Simulation summary

According to HSE06 hybrid DFT, tetragonal barium silver telluride BaAg4Te3 (P4/mmm) has a theoretical Eg of 0.84 eV.
According to r2SCAN meta-GGA, the (100) surface of cubic perovskite BaNbO3 (Pm-3m) has a γ_surf of 1.27 J/m2.
At the DFT (PBEsol) level, HoRhIn (P-62m) shows a V/N of 20.2 Å^3/atom. Experiment gives it a volume of 20.72 Å³/atom (diffraction).
At the r2SCAN meta-GGA level, the (10-1) surface of ZnZrNb2O8 (P2) shows a γ_surf of 1.68 J/m2.
According to the study of adsorption in HSE06+D4 (starting from r²SCAN's structures), the (10-14) surface of Sc2NS (R-3m) has a ΔE_ads of H (HSE06-D4) of -0.25 eV, a ΔE_ads of Cl (HSE06-D4) of -2.37 eV and a HSE06+D4 adsorption energy difference (H minus Cl) of 2.12 eV.
At the r²SCAN+rVV10 level, tetragonal lithium copper gallium telluride LiCuGa2Te4 (110) (I-4) shows a γ_surf of 0.46 J/m2.
At the r2SCAN meta-GGA level, hexagonal nickel hafnium silicide Ni2HfSi (0001) (P63/mmc) (remark: on the Hf side of (0001), nearest to Hf and Ni) shows a r2SCAN E_act for H2O_ads dissociation of 0.16 eV, a final-state energy for H2O dissociation onto adjacent sites (r2SCAN) of -2.75 eV and a transition-state energy ETS for dissociative adsorption of H2O (r²SCAN) of -0.939 eV.
According to r2SCAN meta-GGA, B2 PdBe (Pm-3m) has a volumetric mass density of 8.62 g/cm3, a formation energy with respect to competing phases of -42 meV per atom, a cohesive energy (E_coh) of 4.53 eV/atom and an electronic density of states at the Fermi level N(EF) of 0.46 per eV per atom. Experimentally, it has a density of 8.54 g/cm³ (X-ray density).